DFT results

1. tetragonal BaO2 (space group I4/mmm): DFT-r2SCAN (remark: without LO-TO splitting) highest-frequency Γ mode without LO–TO splitting 908 cm⁻¹ [observed: highest zone-centre phonon = 843 cm⁻¹ (powder, Raman)]
2. Pu2C3-type yttrium sesquicarbide, electron carriers: HSE06+SOC (PF/τ)_max (300 K) 4.4 ×10¹⁰ W/(m K² s), (PF/τ)_max (600 K) 10 ×10¹⁰ W/(m K² s), (PF/τ)_max (900 K) 13 ×10¹⁰ W/(m K² s)
3. B11 TiAg (space group P4/nmm): DFT-r2SCAN vibrational contribution to the free energy at 50 K 30 meV/atom, vibrational contribution to the free energy at 100 K 26 meV/atom, vibrational contribution to the free energy at 200 K 7 meV/atom, vibrational contribution to the free energy at 298 K -23 meV/atom, vibrational contribution to the free energy at 600 K -159 meV/atom, vibrational contribution to the free energy at 1000 K -398 meV/atom
4. TiTa5Ir2 (space group P-4m2, No. 115): PBEsol+SOC Eliashberg coupling constant λ 0.32, partial λ of the lowest three phonon branches relative to λ_tot 12 %, superconducting critical temperature Tc 0.00 K, Tc^aniso 0.00 K, renormalized Sommerfeld coefficient γ0(1 + λep) 14 mJ/(K² mol of formula units), total DOS at the Fermi level (both spins) 0.56 per eV per atom
5. calcium bismuth tantalate (space group Cmc21, No. 36): DFT-r2SCAN (remark: signs depend on the cell's orientation) piezoelectric constant e15 -0.87 C/m2, piezoelectric constant e24 3.76 C/m2, piezoelectric constant e31 1.54 C/m2, piezoelectric constant e32 2.41 C/m2, piezoelectric constant e33 3.80 C/m2
6. SrLa2ZrO6 (space group R3): DFT-r2SCAN electronic contribution to the dielectric constant 4.08, vibrational part of the static dielectric constant 15.1, refraction index 2.02, double refraction 0.057, sub-bandgap reflectance 0.114, electronic part of the polarisability (αel) 19.4 Å³ per formula unit
7. ε-tantalum nitride (space group P-62m, No. 189): PBEsol+SOC Eliashberg coupling constant λ 0.12, partial λ of the lowest three phonon branches relative to λ_tot 26 %, superconducting critical temperature Tc 0.00 K, Tc^aniso 0.00 K, renormalized Sommerfeld coefficient γ0(1 + λep) 0.48 mJ/(K² mol of formula units), total DOS at the Fermi level (both spins) 0.09 per eV per atom [observed: superconducting temperature = 1.8 K (ε, hexagonal)]
8. Hf2ZrN2 (space group R-3m, No. 166): PBEsol+SOC a-axis resistivity at 300 K 57 μΩ cm, ρ (I ∥ c) at 300 K 31 μΩ cm
9. CaAgBi (space group P63mc): r²SCAN+rVV10 average on-site force constant of Ca 56 N/m, average on-site force constant of Ag 54 N/m, average on-site force constant of Bi 97 N/m
10. RbNdSe2 (space group R-3m), holes: DFT-HSE06 thermoelectric power (TEP) at 300 K with doping of 1e+18 per cubic centimetre 540 μV/K, thermoelectric power (TEP) at 300 K with doping of 1e+19 per cubic centimetre 344 μV/K, thermoelectric power (TEP) at 300 K with doping of 1e+20 per cubic centimetre 162 μV/K, thermoelectric power (TEP) at 300 K with doping of 1e+21 per cubic centimetre 36 μV/K
11. yavapaiite-type BaHf(PO4)2, electron carriers: HSE06+SOC (PF/τ)_max (300 K) 9.5 ×10¹⁰ W/(m K² s), (PF/τ)_max (600 K) 20 ×10¹⁰ W/(m K² s), (PF/τ)_max (900 K) 25 ×10¹⁰ W/(m K² s)
12. rubidium hydroxide (space group Cmc21, No. 36), electron carriers: HSE06+SOC (PF/τ)_max (300 K) 2.7 ×10¹⁰ W/(m K² s), (PF/τ)_max (600 K) 7.4 ×10¹⁰ W/(m K² s), (PF/τ)_max (900 K) 13 ×10¹⁰ W/(m K² s)
13. Ba2RhTeO6 (space group R-3m, No. 166), electron carriers: r²SCAN+SOC (remark: The undoped crystal's own electrons and holes change the coefficient by 10 μV/K or more up to 10¹⁸ per cm³ at 600 K and up to 10¹⁹ at 900 K, and the second set's often at heavier doping and lower temperature too. Those values, of which some even have their sign reversed, hang on the gap, and on giving electrons and holes the same relaxation time. r2SCAN usually makes a gap too narrow. HSE06 gives these bands a gap of 1.47 eV) thermoelectric power (TEP) at 300 K with doping of 1e+18 per cubic centimetre -676 μV/K, thermoelectric power (TEP) at 300 K with doping of 1e+19 per cubic centimetre -478 μV/K, thermoelectric power (TEP) at 300 K with doping of 1e+20 per cubic centimetre -283 μV/K, thermoelectric power (TEP) at 300 K with doping of 1e+21 per cubic centimetre -99 μV/K
14. LaPdSbO6 (space group P312): DFT-r2SCAN stiffness matrix element C11 249 GPa, stiffness matrix element C12 132 GPa, stiffness matrix element C13 105 GPa, stiffness matrix element C33 176 GPa, stiffness matrix element C44 59.5 GPa, stiffness matrix element C15 -19.6 GPa
15. tristrontium magnesium disilicate (space group C2/c, No. 15), at 600 K: DFT-r2SCAN lattice thermal conductivity 1.4 W m⁻¹ K⁻¹, isotopically pure lattice thermal conductivity 1.4 W m⁻¹ K⁻¹, κL at 100 nm grain size 1.3 W m⁻¹ K⁻¹, lattice thermal diffusivity 0.47 mm²/s, volumetric heat capacity at constant volume 2.93 MJ/(m³ K), heat-capacity-weighted relative anharmonic linewidth (% of phonon frequency) 7.6
16. Li6CoO4 (space group P42/nmc, No. 137), at 600 K: r²SCAN+U frequency below which phonons contribute 50% of κL 97 cm⁻¹, frequency below which phonons contribute 90% of κL 367 cm⁻¹